Simulation summary

Task: estimate the DFT-r2SCAN result for Cs3NiF5 [P4/mbm, No. 127].
Answer: ΔH_f -2.63 eV/atom

Q: What does DFT-PBEsol give for Ga2AlAs3 [Cm] (Cm order with 44% unlike pairs)?
A: The ΔH_f is -0.35 eV/atom.

Q: What does SevenNet-0+D3(BJ) (machine-learned potential) give for HfZr3S8 [P-43m, No. 215]?
A: The ΔH_f is -1.55 eV/atom.

Task: estimate the DFT-PBEsol result for HfZrO4 [P21/c].
Answer: ΔH_f -3.56 eV/atom

Q: What does DFT (LDA) give for Cd3Al2O6 [R3m, No. 160]?
A: The ΔH_f is -2.18 eV/atom.

Q: What does DFT (LDA) give for ZrTe2 [Cmc2_1, No. 36]?
A: The ΔH_f is -0.93 eV/atom.
In experiments on ZrTe2 (P-3m1), the formation enthalpy is -294.1 kJ/mol (powder, 298.15 K, fluorine combustion calorimetry).

Task: estimate the PBE+D3(BJ) result for BiInSe2Te [R3m].
Answer: ΔH_f -0.35 eV/atom

Q: What does RPBE give for tetragonal ZrO2 (remark: doubtful: it includes the strain energy of another functional's geometry)?
A: The ΔH_f is -3.14 eV/atom.
In the lab, ZrO2 (monoclinic, P21/c) shows a formation enthalpy of -261.5 kcal/mol (298 K).

Task: estimate the DFT-PBE result for NdCo2PbSn [P4/nmm, No. 129].
Answer: ΔH_f -0.14 eV/atom

Task: estimate the PET-MAD-S 1.6 (machine-learned potential) result for ScZn4 [I4/mmm, No. 139].
Answer: ΔH_f -0.25 eV/atom

Task: estimate the DFT-PBE result for LiTaO3 [R-3c] (remark: doubtful: it includes the strain energy of another functional's geometry).
Answer: ΔH_f -2.78 eV/atom
Experimentally, LiTaO3 (hexagonal, R3c) has a formation enthalpy of -1419.2 kJ/mol (298 K).

Q: What does DFT (LDA) give for CdZnS2 [P-6m2, No. 187]?
A: The ΔH_f is -0.50 eV/atom.